Calculated properties

rhombohedral YbFe2O4 (R-3m) / r2SCAN+U / volume 12.4 Å^3/atom; vs experiment: volume 12.33 Å³/atom (diffraction)
cubic Pd2MnSn (Fm-3m) / PBE0 / volume 16.6 Å^3/atom; vs experiment: volume 16.25 Å³/atom (diffraction)
CdCl2-type NiCl2 (R-3m) / LDA / volume 17.8 Å^3/atom; vs experiment: volume 20.31 Å³/atom (diffraction)
Re4Si7 (Cm) / BLYP / volume 14.6 Å^3/atom
orthorhombic BaMnF4 (Cmc21) / revPBE / volume 17.4 Å^3/atom; vs experiment: volume 16.13 Å³/atom (296 K, diffraction)
brannerite-type MgV2O6 / r²SCAN / volume 11.2 Å^3/atom; vs experiment: volume 11.28 Å³/atom (diffraction)
klockmannite CuSe (P63/mmc) / HSE06 / volume 20.3 Å^3/atom; vs experiment: volume 19.31 Å³/atom (diffraction)
LiBO2 (P21/c) / MACE-MPA-0 (a learned potential that was trained on PBE), at its own relaxed structure and not DFT's / volume 10.1 Å^3/atom; vs experiment: volume 9.26 Å³/atom (diffraction)
HfRh3 (Pm-3m) / r2SCAN0 / volume 14.7 Å^3/atom; vs experiment: volume 14.96 Å³/atom (diffraction)
zincochromite (ZnCr2O4) / PBE0 / volume 10.3 Å^3/atom; vs experiment: volume 10.32 Å³/atom (298 K, diffraction)
rhombohedral LuCo3 (R-3m) / r²SCAN / volume 14.1 Å^3/atom
hexagonal MnPtGa (P63/mmc) / MACE-MPA-0 (a learned potential that was trained on PBE), at its own relaxed structure and not DFT's / volume 15.1 Å^3/atom; vs experiment: volume 15.08 Å³/atom (diffraction)
cubic MgS (F-43m) / PBEsol / volume 22.6 Å^3/atom; vs experiment: MgS (Fm-3m): volume 17.61 Å³/atom (diffraction)
orthorhombic La3Ni (Pnma) / PBE / volume 30.4 Å^3/atom
tetragonal YPO4 / LAK / volume 12.1 Å^3/atom; vs experiment: volume 11.87 Å³/atom (diffraction)
scheelite-type CaWO4 / rVV10 / volume 13.2 Å^3/atom; vs experiment: volume 13.02 Å³/atom (298 K, diffraction)